According to HSE06 hybrid DFT, TlInCl2 [Pmmn, no. 59] has a computed least direct gap of 2.38 eV.

According to r2SCAN meta-GGA, GaGeO(BO3) [Pnma, no. 62] has a net magnetic moment of 0.0 μB per atom.

At the r2SCAN+rVV10 level, NaYHgS3 [P2_1/m, no. 11] shows a formation energy of -1.5 eV per atom.

At the HSE06 hybrid DFT level, LaOI [P4/nmm] shows a computed band gap of 4.6 eV. Experimentally, it has a band gap of 4.82 eV (powder, diffuse reflectance).

According to r2SCAN+rVV10, Cs2TiS3 [Cmcm, no. 63] has a net magnetic moment of 0.0 μB per atom.

At the DD-r2SCANH with spin-orbit coupling level, Cs2HfCl6 [P6_3mc, no. 186] shows a computed band gap of 7.4 eV. Experimentally, Cs2HfCl6 (Fm-3m) has an optical gap of 5.6 eV (powder, photoluminescence excitation maximum of the intrinsic 375 nm emission).

According to PBE against the same mixture, TaBe2B2 [I4/mmm, no. 139] (compare: mixture) has an energy in PBE above the mixture of its competing phases of 38 meV per atom.

At the HSE06 hybrid DFT level, BaSrTi2O6 [Fm-3m, no. 225] shows a computed least direct gap of 3.27 eV. Experiment gives BaSrTi2O6 (alloy, Pm-3m) a smallest direct gap of 3.96 eV (film, optical transmittance).